According to MACE-MPA-0 (machine-learned potential), B1 Li1 Se2 (P3m1) (+3% equibiaxial strain in (0001)) (remark: without LO-TO splitting) has a highest zone-center phonon frequency of 651 cm-1.

At the LDA level, InGaSb2 (P3m1) (-2% biaxial strain in the (0001) plane) (remark: without LO-TO splitting) shows a highest zone-center phonon frequency of 217 cm-1.

According to PBE, HgZnTe2 (P-4m2) (+3% biaxial strain in the (110) plane, other dimensions held) (remark: without LO-TO splitting) has a highest zone-center phonon frequency of 151 cm-1.

According to PET-MAD-S 1.6 (machine-learned potential), zinc blende Si0.5Ge0.5 (+3.6% equibiaxial strain in (110)) (remark: without LO-TO splitting) has a highest zone-center phonon frequency of 400 cm-1. Experimentally, Si0.5Ge0.5 (diamond-type random alloy, Fd-3m) has a highest zone-centre phonon of 490 cm⁻¹ (film, 300 K, Raman scattering).

According to LDA, Ag1 F3 Rb1 (Pm-3m) (+1% uniaxial deformation along [111]) (remark: without LO-TO splitting) has a highest zone-center phonon frequency of 477 cm-1. In experiments on unstrained Ag1 F3 Rb1 (tetragonal distorted perovskite, I4/mcm), the highest zone-centre phonon is 477 cm⁻¹ (powder, 300 K, Raman).

According to rigid-ion Morse (force field), Ba1 Ca1 O6 Sn2 (Amm2) (remark: without LO-TO splitting) has a highest zone-center phonon frequency of 786 cm-1.

According to PET-OMat-S (machine-learned potential), Mn2CoAuP2 (Pmn21) (remark: without LO-TO splitting) has a highest zone-center phonon frequency of 414 cm-1.

According to MACE-MPA-0 (machine-learned potential), Bi1 O2 Se2 Ta1 (Cmmm) (remark: without LO-TO splitting) has a highest zone-center phonon frequency of 547 cm-1.

According to MACE-MPA-0 (machine-learned potential), a 2D slab of S2 W1 (uniaxial Δa/a0 = +4.5% at fixed transverse dimensions, with a the shortest lattice vector) (remark: without LO-TO splitting) has a highest zone-center phonon frequency of 407 cm-1.

According to PET-MAD-S 1.6 (machine-learned potential), Pt3 Sn2 Zn3 (Pmm2) (remark: without LO-TO splitting) has a highest zone-center phonon frequency of 245 cm-1.

According to AM05+U, Cu1 O1 (P4_2/mmc) (remark: without LO-TO splitting) has a highest zone-center phonon frequency of 520 cm-1. In the lab, Cu1 O1 (monoclinic tenorite, C2/c) shows a highest zone-centre phonon of 633.5 cm⁻¹ (powder, in situ Raman).

At the PBE level, Nb1 P1 (I4_1md) (at p = 2 GPa) (remark: without LO-TO splitting) shows a highest zone-center phonon frequency of 386 cm-1. Experiment gives Nb1 P1 (non-centrosymmetric body-centred tetragonal (NbAs type), I41md) at ambient pressure a highest zone-centre phonon of 389.2 cm⁻¹ (single crystal, 300 K, polarized micro-Raman).

At the EAM (force field) level, tetrataenite (NiFe) (at p = 15 GPa) (remark: without LO-TO splitting) shows a highest zone-center phonon frequency of 579 cm-1.

According to SevenNet-l3i5 (machine-learned potential), Cu1 Fe1 Mn2 O6 (R3) (remark: without LO-TO splitting) has a highest zone-center phonon frequency of 477 cm-1.

At the r2SCAN level, Sr2MgBiO6 (Fm-3m) (remark: without LO-TO splitting) shows a highest zone-center phonon frequency of 719 cm-1.

At the PBEsol level, Zr2Rh (I4/mcm) (-2.25% biaxial strain in the (001) plane, other dimensions held) (remark: without LO-TO splitting) shows a highest zone-center phonon frequency of 222 cm-1.